First-principles data

DFT-PBEsol run on Nb1 S6 Sb1 Sr1 (P312) (remark: doubtful) finished: D(E) averaged from about 0.2 eV below to about 0.2 eV above EF = 0.100 states/eV per atom
r2SCAN+rVV10 run on demicheleite-(Br) (BiSBr) (Pnma) finished: theoretical bandgap = 2.26 eV [expt.: optical gap 1.96 eV (optical absorption)]
DFT-PBEsol run on N12 Ta5 W5 (P321), +1.5% shear strain between [11-20] and [1-100] finished: average nearest-neighbor distance ⟨dNN⟩ = 2.090 angstrom, d_min(W–first shell) = 2.071 angstrom, distance from W to its farthest first-shell neighbor = 2.248 angstrom
rigid-ion Morse (force field) run on O1 Zn1 (remark: without LO-TO splitting) finished: ω_max(Γ) = 658 1/cm [expt.: highest zone-centre phonon 551.7 cm⁻¹ (single crystal, 10 K, inelastic neutron scattering)]
DFT (LDA) run on Ge4 Sc1 V1 (F222), +0.5% biaxial strain in the (010) plane finished: D(E) averaged from about 0.2 eV below to about 0.2 eV above EF = 0.464 states/eV per atom
DFT-PBE run on MgGeN2 (R-3m), +1.6% uniaxial strain along [0001] finished: average Poisson strain = -0.122 %
DFT-PBEsol run on Mg3CdO4 (Pm-3m), -1% biaxial strain in the (110) plane finished: lowest optical phonon frequency at Γ (imaginary shown as negative) = 132.8 1/cm, mean electronic dielectric constant ε∞ = 3.925, mean long-wavelength refractive index = 1.981
MACE-MPA-0 (machine-learned potential) run on In3 P2 Sb1 (Imm2), on the lattice of In3As2Sb finished: G_Hill = 19.85 GPa, E_VRH = 50.40 GPa, isotropic Poisson ratio (VRH) = 0.270, longitudinal acoustic velocity (polycrystalline average) = 3.698 km s⁻¹, shear sound speed (polycrystalline) = 2.077 km s⁻¹, Debye temperature derived from elastic moduli = 217.3 K
r2SCAN+rVV10 run on Cl6 In2 Sc1 Tl1 (Fm3̄m), at 8 GPa finished: theoretical bandgap = 1.49 eV
SevenNet-0 (machine-learned potential) run on Al3 Ba3 Ge2 Si1 (R32) finished: formation energy from the elements = -0.49 eV per atom
PET-MAD-S 1.6 (machine-learned potential) run on As1 Cl1 Cu1 La1 (R3m) finished: volume = 33.3 Å³ per atom
DFT (LDA) run on ordered Ga₀.₂₅Al₀.₇₅P₀.₇₅As₀.₂₅ (R3m), +3% uniaxial strain along [0001], other dimensions held finished: theoretical bandgap = 1.26 eV
PBE0@PBE run on Mg1 O6 Zn5 (P31m), -1% biaxial strain in the (10-10) plane finished: theoretical Eg (direct) = 3.622 eV
DFT-r2SCAN run on Al1 Ga6 Sb7 (Imm2) finished: volume = 29.0 Å³ per atom
SevenNet-0 (machine-learned potential) run on Co3 Mo1 Si8 (Cmmm) (remark: doubtful: it relaxed to a cell whose proportions differ from the given one's by over 8%) finished: formation energy from the elements = -0.43 eV per atom
DFT-PBEsol run on C1 Ge7 (P3m1) finished: volume = 20.0 Å³ per atom